DFT results

Formula	Symmetry	Case	Theory	Remark	Result	lab value
wurtzite gallium phosphide	-	under biaxial strain of +0.8% in the (10-10) plane	GFN1-xTB (tight binding)	-	energy relative to the unstrained cell 1.257 meV/atom; mean in-plane stress, positive in tension 1.114 GPa	-
CdSeO4 (cadmium selenate)	No. 63	uniaxial strain ∥ [100]: +2.25%	SevenNet-l3i5 (machine-learned potential)	-	volume 15.3 Å³/atom	-
TiV2NbO8	No. 35	-	PBEsol	-	volume 10.4 Å³/atom	-
Nb2CN	No. 166	under biaxial strain of +2% in the (10-10) plane	r2SCAN+rVV10	-	density of states within about 0.2 eV of the Fermi level 0.294 states/eV per atom; mean Fermi velocity 7.436 10⁵ m/s	-
NbSiP	No. 129	same cell size and shape as NbSiAs	PBEsol	-	mean distance to the nearest neighbour 2.588 Å; mean distance from the P site to its 9 nearest neighbours 2.813 Å	-
C15 LuAl2	-	-	PBEsol	doubtful	density of states within about 0.2 eV of the Fermi level 0.626 states/eV per atom	-
h-BN	P63/mmc	-	rev-vdW-DF2	without LO-TO splitting	highest zone-center phonon 1346 cm-1	highest zone-centre phonon 1367 cm⁻¹ (hexagonal, AA' stacking, infrared spectroscopy)
half-Heusler HfNiSi	-	-	r2SCAN	-	electron effective mass 0.65 m_e	-
TiVMnCo	No. 99	-	PBEsol	-	magnetic moment 0.18 μB/atom	-
AuGaSe2	No. 156	pressurized to 2 GPa	PBE	-	volume 25.7 Å³/atom	-
CaMnF4	No. 140	(001) biaxial strain, ε∥ = +2.4%, ε⊥ = 0	SevenNet-l3i5 (machine-learned potential)	-	lowest optical phonon at the zone centre (negative if imaginary) -83.31 cm⁻¹	-
wolframite nickel tungstate	-	(001) biaxial strain, ε∥ = +1.5%, ε⊥ = 0	PW91	-	hole mass (harmonic mean over directions) 2.423 m_e; largest spin moment on one atom 1.568 μB	unstrained NiWO4 (P2/c): ordered moment 2.25 μB (single crystal, for Ni, single-crystal neutron diffraction)
TaVSe5	No. 107	-	PET-MAD-S 1.6 (machine-learned potential)	-	volume 37.0 Å³/atom	-
BaO	P4/nmm	-	LDA (VWN)	-	electron effective mass 0.41 m_e	BaO (phase not stated): electron mass 0.86 m_e (500 to 700 K, polaron, Hall mobility)
In2AlNAs2	No. 8	-	PBE	-	density 5.245 g/cm³; mean distance to the nearest neighbour 2.208 Å; lattice constant a 13.07 Å; lattice constant b 3.997 Å; lattice constant c 5.588 Å; β of the conventional cell 114.2 °	-
Au4Ag5Sb3	No. 156	-	vdW-DF-cx	-	formation energy 0.06 eV/atom	-
Al3InN4	No. 8	-	r2SCAN	-	shortest distance from In to its first shell of neighbours 2.081 Å; longest distance from In to its first shell of neighbours 2.122 Å	-
Ti2MoCN2	No. 44	-	PET-MAD-S 1.6 (machine-learned potential)	-	formation energy -1.24 eV/atom	-
MoTe2	P21/m	+1% biaxial strain in the (001) plane	PBE+D3(BJ)	-	density of states within about 0.4 eV of the Fermi level 0.373 states/eV per atom; energy relative to the unstrained cell 2.243 meV/atom; mean in-plane stress, positive in tension 1.511 GPa	-
Ti6AlSiC4	No. 187	uniaxial strain ∥ [11-20]: -3%	PBE	-	lattice constant c 18.29 Å; density 4.429 g/cm³; mean distance to the nearest neighbour 2.202 Å; shortest distance from C to its first shell of neighbours 2.057 Å; longest distance from C to its first shell of neighbours 2.214 Å; mean transverse strain 0.607 %	unstrained Ti3Si0.5Al0.5C2 (alloy, P63/mmc): density 4.35 g/cm³ (polycrystal, 298 K)
MgCdH3F	Amm2	-	PBEsol	-	volume 11.4 Å³/atom	-
TaNb2AsO10	No. 81	-	PET-OMat-S+D3(BJ) (machine-learned potential)	-	volume 13.5 Å³/atom	-
BaMn2Bi2	I4/mmm	-	r2SCAN	-	calculated band gap 0.31 eV	-
NaMgPO3	No. 15	same cell size and shape as NaMgBO3	r2SCAN	-	mean distance to the nearest neighbour 1.721 Å; mean distance from the P site to its 3 nearest neighbours 1.554 Å	-